Simulation summary

Na4SnO4 (P-1), -4.5% uniaxial strain along [001] by GGA-PBEsol => volume 14.7 Å^3/atom; vs measured: unstrained Na4SnO4 (P-1): volume = 15.05 Å³/atom (293 K, diffraction)
TiZrHfN3 (#156), (0001) biaxial strain, ε∥ = +1.6%, ε⊥ = 0 by GGA-PBEsol => DOS near EF (about ±0.4 eV) 0.354 states/eV per atom, E_strained − E_unstrained 10.95 meV atom⁻¹, average in-plane stress (tensile positive) 9.528 GPa
h-Al2Ti, +2% [010] uniaxial strain, lateral dimensions fixed by GGA-PBE => DOS near EF (about ±0.2 eV) 0.451 states/eV per atom, E_strained − E_unstrained 3.777 meV atom⁻¹, uniaxial stress σ (positive in tension) 3.952 GPa
BrF3 (#36), +1% equibiaxial strain in (001) by PBE+D3(BJ) => volume 17.2 Å^3/atom; vs measured: unstrained BrF3 (Cmc21): volume = 16.07 Å³/atom (diffraction)